Crystal	Symmetry	Method	Remark	E_f [eV atom⁻¹]	experiment
Ba2CaTi3O9	Cmmm	LDA	doubtful: it includes the strain energy of another functional's geometry	-3.7	-
ReNbS₂Se₂	P6̄m2, hexagonal	rev-vdW-DF2	-	-0.7	-
InGa4Sb5	Cm	PBE	doubtful: it includes the strain energy of another functional's geometry	-0.1	-
paraelectric TaLiO₃	-	PBEsol	-	-2.8	TaLiO3 (rhombohedral, R3c): formation enthalpy -1416 kJ/mol (powder, 298 K, oxide melt solution calorimetry with thermochemical cycle)
InGd₂SbO₇	Imma, orthorhombic	PBE+U	-	-2.9	-
HgSiNAs	P3m1	PBE	-	0.2	-
stishovite (SiO₂)	P4₂/mnm, tetragonal	WC	-	-2.8	formation enthalpy -3.0207 eV/atom (stishovite, 298 K)
HfCo₆SiGe₅	P6mm, hexagonal	PBEsol	-	-0.4	-